Computed values

compound & space group & system & functional & volume [Å³ per atom] & experiment \\
\hline
V$_4$CrIr$_5$ & P4/mmm & - & r2SCAN & 14 & - \\
AgIn$_2$AsSe$_2$ & I$\bar{4}$m2 & - & PET-OMat-S (machine-learned potential) & 29 & - \\
In$_2$Al$_5$As$_4$P$_3$ & R3m & P = 1 GPa & PET-OMat-S (machine-learned potential) & 24 & - \\
PtAgRu$_6$ & P4/mmm & - & r²SCAN+SOC & 14 & - \\
Ta$_2$NbIr$_3$Ga$_3$ & Amm2 & Amm2-type order, 67% pairs of dissimilar atoms & PBEsol & 15 & - \\
Ge6SnS3Se4 & Cm & - & MACE-MPA-0 (machine-learned potential) & 23 & - \\
A15 Nb$_3$Sn & Pm$\bar{3}$n & - & PET-MAD-S 1.6 (machine-learned potential) & 19 & volume 18.49 Å³/atom (diffraction) \\
TiNiCl$_6$ & P$\bar{3}$1m & - & r²SCAN+rVV10 & 23 & - \\